body-centered tetragonal In
functional: PBEsol
second-order elastic constant C13: 43.26 GPa
second-order elastic constant C33: 50.09 GPa
second-order elastic constant C44: 13.33 GPa
Voigt-Reuss-Hill Poisson ratio ν_VRH: 0.453
longitudinal sound speed in the polycrystalline material: 2.596 km s⁻¹
S-wave velocity of the polycrystalline material: 0.761 km s⁻¹
lab value: C13 = 40.5 GPa (single crystal, 293 K), C33 = 45.2 GPa (body-centered tetragonal, single crystal, 298 K, adiabatic), C44 = 6.55 GPa (single crystal, 293 K), Poisson's ratio = 0.45 (polycrystal, ultrasonic pulse-echo), longitudinal speed of sound = 2.6 km/s (solid, probably near melting point), transverse speed of sound = 0.74 km/s (293 K)

indium aluminum nitride InAlN2 (space group P3m1, #156)
functional: PBEsol
second-order elastic constant C13: 96.05 GPa
second-order elastic constant C33: 332.6 GPa
second-order elastic constant C44: 62.10 GPa
Voigt-Reuss-Hill Poisson ratio ν_VRH: 0.297
empirically estimated Vickers hardness: 11.44 GPa
longitudinal sound speed in the polycrystalline material: 6.938 km s⁻¹

hexagonal CdH2O2
functional: PBE+D3(BJ)
second-order elastic constant C13: 22.66 GPa
second-order elastic constant C33: 54.48 GPa
second-order elastic constant C44: 17.57 GPa
Voigt-Reuss-Hill Poisson ratio ν_VRH: 0.291

InAl2P2As (space group I-4m2)
functional: LDA
second-order elastic constant C13: 60.32 GPa
second-order elastic constant C33: 112.8 GPa
second-order elastic constant C44: 53.14 GPa
Voigt-Reuss-Hill Poisson ratio ν_VRH: 0.279
empirically estimated Vickers hardness: 6.150 GPa
longitudinal sound speed in the polycrystalline material: 5.903 km s⁻¹

C2SiW (space group P3m1, #156)
functional: PBEsol
second-order elastic constant C13: 130.5 GPa
second-order elastic constant C33: 495.0 GPa
second-order elastic constant C44: 72.35 GPa
direction-averaged Drude plasma frequency: 3.830 eV
free-carrier plasma energy in the ab plane: 3.763 eV
Drude plasma energy ħω_p along the c axis: 3.959 eV

gallium aluminum phosphide GaAlP2 (space group P-4m2, #115), +2% equibiaxial strain in (001)
functional: PBEsol
second-order elastic constant C13: 59.09 GPa
second-order elastic constant C33: 114.5 GPa
second-order elastic constant C44: 62.75 GPa
elastic strain energy: 6.132 meV per atom
Voigt-Reuss-Hill Poisson ratio ν_VRH: 0.246
longitudinal sound speed in the polycrystalline material: 6.712 km s⁻¹

RuIr intermetallic (space group P4/mmm, #123)
functional: PBEsol
second-order elastic constant C13: 245.2 GPa
second-order elastic constant C33: 617.2 GPa
second-order elastic constant C44: 293.2 GPa
Voigt-Reuss-Hill Poisson ratio ν_VRH: 0.229
longitudinal sound speed in the polycrystalline material: 6.272 km s⁻¹
S-wave velocity of the polycrystalline material: 3.718 km s⁻¹

GeVW (space group I4mm, #107)
functional: r2SCAN
second-order elastic constant C13: 164.5 GPa
second-order elastic constant C33: 390.7 GPa
second-order elastic constant C44: 63.17 GPa
Voigt-Reuss-Hill Poisson ratio ν_VRH: 0.338
longitudinal sound speed in the polycrystalline material: 5.269 km s⁻¹
S-wave velocity of the polycrystalline material: 2.605 km s⁻¹

indium gold copper antimonide InAuCuSb (space group P3m1, #156)
functional: PBEsol
second-order elastic constant C13: 65.73 GPa
second-order elastic constant C33: 172.1 GPa
second-order elastic constant C44: 44.37 GPa
direction-averaged Drude plasma frequency: 6.699 eV
free-carrier plasma energy in the ab plane: 7.091 eV
Drude plasma energy ħω_p along the c axis: 5.836 eV

LaI (space group P63/mmc)
functional: PBEsol
second-order elastic constant C13: 38.65 GPa
second-order elastic constant C33: 92.89 GPa
second-order elastic constant C44: 56.95 GPa
Voigt-Reuss-Hill Poisson ratio ν_VRH: 0.220
longitudinal sound speed in the polycrystalline material: 3.753 km s⁻¹
S-wave velocity of the polycrystalline material: 2.249 km s⁻¹

scandium aluminum nitride ScAlN2 (space group P3m1, #156), -4.5% equibiaxial strain in (0001)
functional: PBEsol
second-order elastic constant C13: 137.2 GPa
second-order elastic constant C33: 306.2 GPa
second-order elastic constant C44: 31.63 GPa
elastic strain energy: 39.08 meV per atom
mean in-plane stress σ∥ (positive = tensile): -12.40 GPa
Voigt-Reuss-Hill Poisson ratio ν_VRH: 0.369

scandium indium nitride ScInN2 (space group R3m, #160)
functional: PBE
second-order elastic constant C13: 81.59 GPa
second-order elastic constant C33: 220.8 GPa
second-order elastic constant C44: 36.04 GPa
Voigt-Reuss-Hill Poisson ratio ν_VRH: 0.343
longitudinal sound speed in the polycrystalline material: 6.166 km s⁻¹
S-wave velocity of the polycrystalline material: 3.018 km s⁻¹

TaWN (space group P3m1)
functional: r2SCAN
second-order elastic constant C13: 306.0 GPa
second-order elastic constant C33: 401.2 GPa
second-order elastic constant C44: 24.17 GPa
direction-averaged Drude plasma frequency: 7.207 eV
free-carrier plasma energy in the ab plane: 6.804 eV
Drude plasma energy ħω_p along the c axis: 7.952 eV

hexagonal close-packed Tl, at a pressure of 1 GPa
functional: PBEsol
second-order elastic constant C13: 35.22 GPa
second-order elastic constant C33: 69.70 GPa
second-order elastic constant C44: 10.57 GPa
Voigt-Reuss-Hill Poisson ratio ν_VRH: 0.423
longitudinal sound speed in the polycrystalline material: 2.052 km s⁻¹
S-wave velocity of the polycrystalline material: 0.750 km s⁻¹
lab value: Tl (P63/mmc) at ambient pressure: C33 = 52.8 GPa (single crystal, 300 K, ultrasonic pulse-echo), C44 = 7.26 GPa (single crystal, 300 K), Poisson's ratio = 0.45 (polycrystal, 295 K), transverse speed of sound = 480 m/s; Tl (hcp, P63/mmc) at ambient pressure: longitudinal speed of sound = 1630 m/s, or 1.63 km/s; Tl (hexagonal, P63/mmc) at ambient pressure: C13 = 29.9 GPa (single crystal, 298 K)

palladium silver tin antimonide PdAgSnSb (space group P3m1, #156)
functional: PBEsol
second-order elastic constant C13: 60.26 GPa
second-order elastic constant C33: 152.4 GPa
second-order elastic constant C44: 33.80 GPa
direction-averaged Drude plasma frequency: 6.297 eV
free-carrier plasma energy in the ab plane: 6.816 eV
Drude plasma energy ħω_p along the c axis: 5.102 eV

hafnium niobium germanide HfNbGe2 (space group P4/mmm, #123)
functional: PBEsol
second-order elastic constant C13: 39.72 GPa
second-order elastic constant C33: 337.9 GPa
second-order elastic constant C44: 24.27 GPa
direction-averaged Drude plasma frequency: 4.315 eV
free-carrier plasma energy in the ab plane: 4.076 eV
Drude plasma energy ħω_p along the c axis: 4.758 eV

hafnium niobium nitride HfNbN2 (space group P-6m2, #187)
functional: PBEsol
second-order elastic constant C13: 161.6 GPa
second-order elastic constant C33: 605.4 GPa
second-order elastic constant C44: 149.6 GPa
direction-averaged Drude plasma frequency: 4.396 eV
free-carrier plasma energy in the ab plane: 3.683 eV
Drude plasma energy ħω_p along the c axis: 5.553 eV

WMo2 intermetallic (space group I4/mmm, #139)
functional: PBE
second-order elastic constant C13: 172.0 GPa
second-order elastic constant C33: 475.8 GPa
second-order elastic constant C44: 116.2 GPa
Voigt-Reuss-Hill Poisson ratio ν_VRH: 0.296
longitudinal sound speed in the polycrystalline material: 5.835 km s⁻¹
S-wave velocity of the polycrystalline material: 3.141 km s⁻¹

cristobalite-like GeSe2 (space group I-42d, #122)
functional: PBEsol
second-order elastic constant C13: 20.90 GPa
second-order elastic constant C33: 35.36 GPa
second-order elastic constant C44: 21.13 GPa
Voigt-Reuss-Hill Poisson ratio ν_VRH: 0.245
longitudinal sound speed in the polycrystalline material: 2.639 km s⁻¹
S-wave velocity of the polycrystalline material: 1.534 km s⁻¹

SrSi2 (space group P-3m1)
functional: r2SCAN
second-order elastic constant C13: 30.67 GPa
second-order elastic constant C33: 77.56 GPa
second-order elastic constant C44: 46.52 GPa
direction-averaged Drude plasma frequency: 2.932 eV
free-carrier plasma energy in the ab plane: 3.154 eV
Drude plasma energy ħω_p along the c axis: 2.427 eV

Ir2RhPt (space group I4/mmm)
functional: PBEsol
second-order elastic constant C13: 249.0 GPa
second-order elastic constant C33: 518.2 GPa
second-order elastic constant C44: 216.5 GPa
direction-averaged Drude plasma frequency: 8.659 eV
free-carrier plasma energy in the ab plane: 8.728 eV
Drude plasma energy ħω_p along the c axis: 8.520 eV

minrecordite (C2CaO6Zn)
functional: PBEsol
second-order elastic constant C13: 69.89 GPa
second-order elastic constant C33: 113.9 GPa
second-order elastic constant C44: 38.71 GPa
Voigt-Reuss-Hill Poisson ratio ν_VRH: 0.326
longitudinal sound speed in the polycrystalline material: 6.683 km s⁻¹
S-wave velocity of the polycrystalline material: 3.393 km s⁻¹

vanadium niobium carbide VNbC (space group P3m1, #156)
functional: r2SCAN
second-order elastic constant C13: 123.2 GPa
second-order elastic constant C33: 433.1 GPa
second-order elastic constant C44: 66.41 GPa
free-carrier plasma energy in the ab plane: 2.701 eV
ρ0λ averaged over transport directions: 23.83 10⁻¹⁶ Ω m²
ρλ figure of merit for basal-plane transport: 25.60 10⁻¹⁶ Ω m²

PdPtSn2 (space group P-3m1)
functional: r2SCAN
second-order elastic constant C13: 92.26 GPa
second-order elastic constant C33: 227.0 GPa
second-order elastic constant C44: 61.54 GPa
direction-averaged Drude plasma frequency: 7.240 eV
free-carrier plasma energy in the ab plane: 8.028 eV
Drude plasma energy ħω_p along the c axis: 5.324 eV